PBE0 predicts that MgBeCd4Se2Te4 (space group C2) has a calculated direct band gap of 2.381 eV.
rVV10 gives Sn3Ge3Se2Te4 (space group Cm) (remark: doubtful: the cell's symmetry or starting geometry may have kept it from a lower structure) a calculated direct band gap of 0.499 eV.
PBE0 predicts that CsRb2MgCl5 (space group Immm) (on the lattice of CsRb2MgBr5) has a calculated direct band gap of 6.180 eV.
HSE06+D3 gives O (space group Cmcm) (at 1.5 GPa) a calculated direct band gap of 2.151 eV.
When Mg3As2 (cubic, Ia-3) is measured, the band gap is 2.6 eV. B3PW91 gives β-Mg3As2 (space group P-3m1) a calculated direct band gap of 2.081 eV.
DD-RSH-CAM predicts that CsRbYInO4 (space group P2/m) has a calculated direct band gap of 5.593 eV.
DFT-HSE06 gives KYS2 (space group R-3m) (-1% biaxial strain in the (11-20) plane) a calculated direct band gap of 4.068 eV, an energy relative to the unstrained structure of 1.619 meV per atom and a mean biaxial stress (tension positive) of -1.014 GPa.
DFT-HSE06 gives ordered Mg0.25Cd0.75S (space group P3m1) a calculated direct band gap of 2.538 eV.
DFT-r2SCAN predicts that Na4Zr2Se3S3 (space group Cm) has a calculated direct band gap of 1.483 eV.
PBE0-1/3 predicts that MgCdSi2As4 (space group I-4) (+2.4% uniaxial strain along [110]) has a calculated direct band gap of 2.804 eV.
DFT (LDA) gives TiSn2O6 (space group P-31m) a calculated direct band gap of 2.583 eV.
DFT (LDA) predicts that SnPb2SiO8 (space group P2/m) (remark: doubtful: the gap is so narrow that the bands may be crossed or inverted) has a calculated direct band gap of 0.061 eV.
GW (G₀W₀@HSE06) predicts that GaBP2 (space group P-4m2) (+1.6% uniaxial strain along [100], other dimensions held) has a calculated direct band gap of 1.625 eV.
HSE06+D3(BJ) predicts that BiAlO3 (space group R-3) (on the lattice of BiGaO3) has a calculated direct band gap of 4.516 eV.
Experimentally, unstrained NaBiTi2O6 (alloy, R3c) has a band gap of 3.26 eV (diffuse reflectance). DFT-HSE06 predicts that NaBiTi2O6 (space group R3) (on the lattice of NaBiHf2O6) has a calculated direct band gap of 4.416 eV.
GW (G₀W₀@r2SCAN) gives CsKRb2Mg4P4 (space group I4mm) (+2% biaxial strain in the (100) plane, other dimensions held) a calculated direct band gap of 2.475 eV.